Calculated properties

Formula  Symmetry  System  Theory  Calculated minimum direct band gap [eV]  experiment
Al5PAs3Sb(11-20)  R3m, No. 160  4.0 Å film  GGA-PBEsol  1.915  -
Ba3GaN3(0001)  P6_3/m, No. 176  11.4 Å film  LAK  0.941  -
Ga3As2Sb(0 1 0)  Cc, No. 9  7.1 Å film  HSE06@PBE  1.546  -
AlGa2As3  P3m1, No. 156  -  GGA-PBEsol  0.703  -
corundum-type gallium oxide  -  -  r²SCAN  3.640  smallest direct gap 5.32 eV (corundum)
Ga2AlP2Sb  I-4m2  -  HSE06@PBE  1.138  -
GaAl2N3  -  (010) film, about 14 Å thick ({110} on the underlying cubic axes)  HSE06@PBE  3.840  -
ZrO2  -  (100) film, about 8 Å thick, with Se for the outermost O  SCAN  2.396  -
sodium yttrium chloride(11-20)  R-3, No. 148  7.0 Å film  HSE06@PBE  6.122  -
wolframite-type scandium niobate  P2/c, No. 13  -  GGA-PBEsol  3.599  band gap 4.8 eV (monoclinic wolframite-type, powder, UV-vis diffuse reflectance)
WMoS3Se  Pm, No. 6  freestanding sheet, 2 layers  HSEsol  1.783  -
ilmenite cadmium metastannate(0001)  -  20.0 Å film  PBE+D3  1.425  bulk CdSnO3 (ilmenite, R-3): band gap 3.07 eV